Task: estimate the SevenNet-l3i5 (machine-learned potential) result for Cu7 Pt2 (#162).
Answer: shear modulus (Hill average) 52.12 GPa, Young's modulus (Hill average) 143.4 GPa, elastic constant C11 283.8 GPa, elastic constant C12 158.8 GPa, elastic constant C13 135.4 GPa and elastic constant C33 295.5 GPa

Task: estimate the PBEsol result for Ba3 Cl2 O5 Tb2 (#139) (biaxial ε∥ = +2.4%, (110) plane).
Answer: lattice constant a 4.427 Å, lattice constant c 25.29 Å, density 5.905 g/cm³, mean distance to the nearest neighbour 2.494 Å, shortest distance from Tb to its first shell of neighbours 2.152 Å and longest distance from Tb to its first shell of neighbours 2.234 Å
Experimentally, unstrained Ba3 Cl2 O5 Tb2 (I4/mmm) has a = 4.432, c = 24.765 Å (single crystal, 200 K, single-crystal X-ray diffraction).